Computed values

1. tetragonal barium acetylide: DFT-r2SCAN m<sub>e</sub>* (∥ ab) 0.60 m_e, electron effective mass along c 0.39 m_e
2. Sc5NpN6 in C2/m: DFT-r2SCAN shortest Sc–N bond length 2.23 Å, shortest Np–N bond length 2.31 Å
3. tetragonal Au<sub>2</sub>GeSnSr in #129: DFT-r2SCAN absorption cross section per unit volume of a small sphere in water from 400 to 700 nm 19 μm²/μm³, absorption cross section per unit volume of a small sphere in water from 700 to 1350 nm 7.2 μm²/μm³
4. monoclinic IrO<sub>5</sub>P in #15: DFT-r2SCAN Bader volume averaged over Ir sites 11.2 Å³, Bader volume averaged over P sites 2.8 Å³, Bader volume averaged over O sites 13.9 Å³
5. C6H6Cl2CuN4 in P-1: r²SCAN+rVV10 calculated smallest valence-to-conduction band separation at the same k-point 1.46 eV
6. tetragonal Ce<sub>2</sub>GeLaN<sub>5</sub> in #140: DFT-r2SCAN r²SCAN energy gap without spin-orbit interaction 0.99 eV
7. α-ZnP2 in P43212: DFT-r2SCAN r²SCAN energy gap without spin-orbit interaction 1.63 eV; vs expt.: band gap 2.18 eV (single crystal, 293 K)
8. monoclinic I<sub>6</sub>InU in #12: r²SCAN+rVV10 average net Bader charge per In atom 1.15 e, average net Bader charge per U atom 1.90 e, average net Bader charge per I atom -0.51 e
9. monoclinic Li2ZrO3 in C2/c: DFT-r2SCAN stiffness coefficient c<sub>46</sub> -27.9 GPa
10. orthorhombic AuLaTe<sub>2</sub> in #57: r²SCAN+rVV10 hole effective mass along the b axis 0.45 m_e, effective hole mass parallel to a 0.73 m_e, hole effective mass along [001] 1.7 m_e
11. hexagonal AlBeLa<sub>3</sub>S<sub>7</sub> in #173: DFT-r2SCAN conduction-band density-of-states effective mass 2.0 m_e, effective density of states in the conduction band at 300 K 7.1e+19 cm⁻³, ΔE to next CB 0.10 eV, hole effective mass 1.1 m_e, m*<sub>DOS</sub>,h 1.2 m_e, effective density of states at the valence band edge at 300 K 3.1e+19 cm⁻³
12. monoclinic C<sub>3</sub>H<sub>8</sub>ClNO<sub>4</sub> in #14: r²SCAN+rVV10 N 2p electron count per atom (filled states) 4.0, barycentre of the filled part of the N 2p band referenced to the valence band edge E<sub>v</sub> -6.80 eV, Cl 3p electron count per atom (filled states) 1.4, barycentre of the filled part of the Cl 3p band referenced to the valence band edge E<sub>v</sub> -7.07 eV
13. Na2ZrGeS5 in Cmc21: DFT-r2SCAN electron effective mass 0.43 m_e
14. tetragonal CNO<sub>2</sub>Sc<sub>4</sub> in #139: DFT-r2SCAN electronic density of states at the Fermi level N(E<sub>F</sub>) 0.18 per eV per atom
15. monoclinic LiNa<sub>3</sub>Sb<sub>2</sub>Se<sub>6</sub> in #12: DFT-r2SCAN volume per atom 24.0 Å³/atom
16. orthorhombic Rh<sub>2</sub>Zr in #62: DFT-r2SCAN Zr 4d electron count per atom (filled states) 2.8, band center ε_4d − E<sub>F</sub> of occupied Zr states -2.96 eV, Rh 4d electron count per atom (filled states) 8.3, band center ε_4d − E<sub>F</sub> of occupied Rh states -2.56 eV
17. tetragonal MnN<sub>4</sub>PZn<sub>2</sub> in #121: r²SCAN shifted to the HSE06 gap long-wavelength refractive index 2.86, optical dielectric constant 8.15, n at 589 nm 2.07, long-wavelength birefringence 0.578, birefringence (λ = 589 nm) 1.130, absorption threshold for vertical transitions at α = 1 μm⁻¹ 1.29 eV
18. tetragonal AlCa<sub>2</sub>Ge<sub>3</sub>Ir<sub>4</sub> in #115: DFT-r2SCAN electronic density of states at the Fermi level N(E<sub>F</sub>) 0.38 per eV per atom
19. orthorhombic manganese tetraboride in #58: DFT-r2SCAN stiffness coefficient c<sub>44</sub> 256 GPa, stiffness coefficient c<sub>55</sub> 258 GPa, stiffness coefficient c<sub>66</sub> 243 GPa
20. tetragonal BiO<sub>4</sub>Y in #88: DFT-r2SCAN electron effective mass 0.41 m_e
21. La2Pt5Zn5 in Pmmm: DFT-r2SCAN L* value 80, CIELAB a* 0.00, yellowness (b*) 12, C* 12
22. rhombohedral Li<sub>3</sub>O<sub>3</sub>Rh in #148: r²SCAN shifted to the HSE06 gap ordinary-ray index of refraction at a wavelength of 589 nm 2.26, refractive index along the c axis at 589 nm 2.14
23. monoclinic FeIr<sub>4</sub>Rh<sub>3</sub> in #12: DFT-r2SCAN average net Bader charge per Fe atom 0.80 e, average net Bader charge per Rh atom 0.03 e, average net Bader charge per Ir atom -0.22 e
24. triclinic Bi<sub>2</sub>O<sub>9</sub>S<sub>2</sub> in #2: r²SCAN with spin–orbit coupling valence-band spin splitting 0.00 meV, spin-splitting coefficient α<sub>VB</sub> 0.00 eV Å, spin-orbit-induced spin splitting in the conduction band 0.00 meV, conduction-band spin-splitting coefficient α 0.00 eV Å